Computed values

[rSCAN] Nb1 S4 Sn1, 2D form: average DOS within approximately ±0.2 eV of the Fermi level = 0.377 states/eV per atom
[PBEsol] Al4 Ir1 Ni1 Ru2 (R-3m): average DOS within approximately ±0.2 eV of the Fermi level = 0.181 states/eV per atom
[r2SCAN+rVV10] WN (P63/mmc): average DOS within approximately ±0.2 eV of the Fermi level = 0.377 states/eV per atom, avg. Fermi velocity v_F = 8.495 10⁵ m/s
[PBEsol] platinum cobaltate (R-3m): average DOS within approximately ±0.2 eV of the Fermi level = 1.087 states/eV per atom, avg. Fermi velocity v_F = 2.149 10⁵ m/s
[PBEsol] Cr1 Hf1 Sb2 (P-3m1): average volume per atom = 21.6 Å3/atom
[PBE] Hf1 S4 Sn1, 2D form: CBM depth below vacuum = 6.25 eV
[PBEsol] Mo1 Se2 Ta1 Te2 (P-6m2) (remark: doubtful: it includes the strain energy of another functional's geometry): formation energy = -0.47 eV per atom
[rigid-ion Morse (force field)] Mg2Zn3O5 (Imm2), -4.5% uniaxial strain along [100]: E_strained − E_unstrained = 8.263 meV/atom, tension-positive uniaxial stress = -5.229 GPa
[PET-OMat-S (machine-learned potential)] C2 Ge2 Si3 Sn1 (Cm), uniaxial [100] strain of -1%: average volume per atom = 16.9 Å3/atom
[PET-OMat-S (machine-learned potential)] Co1 Ni1 Ru2 (P4/mmm) (remark: without LO-TO splitting): highest-frequency Γ mode without LO–TO splitting = 231 cm-1
[PBE] GdH3O3 (P63/m): average volume per atom = 9.2 Å3/atom; vs experiment: volume 9.00 Å³/atom (diffraction)
[PBEsol] Ca1 Mg2 Sb2 (P-3m1), at the lattice parameters of CaMg2Bi2: B_0 = 34 GPa
[PET-OMat-S (machine-learned potential)] Al4 As2 P1 Sb1 (Pm), -3% isotropic strain within the (001) plane: E_strained − E_unstrained = 20.32 meV/atom, ⟨σ_∥⟩ (tension positive) = -4.629 GPa
[PBEsol] O6 Si2 Sn1 (C222), +0.8% isotropic strain within the (001) plane: E_strained − E_unstrained = 0.560 meV/atom, ⟨σ_∥⟩ (tension positive) = 0.725 GPa
[PBE] TaSiC2 (P3m1), +1% biaxial strain in the (0001) plane: relative change in the (0001) interplanar spacing = -0.559 %
[PET-OMat-S (machine-learned potential)] Br1 Cl1 Zr1 (P4/nmm): elastic stiffness constant C44 = 29.69 GPa
[PBEsol] Sr3HfTi2O9 (Cmmm), +2% biaxial strain in the (001) plane: longest O–neighbour distance in the first coordination sphere = 2.086 Å, relative change in the (001) interplanar spacing = -0.976 %
[PBEsol] Co4 Cr1 Fe1 Ge2 (R-3m) (remark: doubtful): average DOS within approximately ±0.2 eV of the Fermi level = 0.533 states/eV per atom, spin polarisation near the Fermi level = 26.10 %
[PBE] Mo2 O3 S3 (C2/m) (remark: doubtful: it includes the strain energy of another functional's geometry): formation energy = -0.93 eV per atom
[MEAM (force field)] Co7 Cu3 (Amm2), uniaxial [010] strain of -1%: E_strained − E_unstrained = 0.792 meV/atom, tension-positive uniaxial stress = -2.253 GPa
[PBE] Al1 Cu1 (Pm-3m), at the lattice parameters of CuIn: calculated band-gap energy = 0.00 eV; vs experiment: unstrained Al1 Cu1 (C2/m): band gap 0 eV (metallic, no gap)
[PET-OMat-S (machine-learned potential)] cubic perovskite strontium titanate, uniaxial [001] strain of -1%: E_strained − E_unstrained = 1.067 meV/atom, tension-positive uniaxial stress = -2.798 GPa
[PBEsol] I1 Mn1 Ni1 Sb1 (P3m1): average DOS within approximately ±0.2 eV of the Fermi level = 0.539 states/eV per atom, avg. Fermi velocity v_F = 3.736 10⁵ m/s, spin polarisation near the Fermi level = 20.67 %, largest local magnetic moment (spin contribution) = 3.437 μ_B
[PBEsol] zinc-blende copper(I) chloride (F-43m), +1.5% (110) biaxial strain, out-of-plane dimension fixed: min. optical phonon freq. at Γ (imag. as negative) = 166.1 cm-1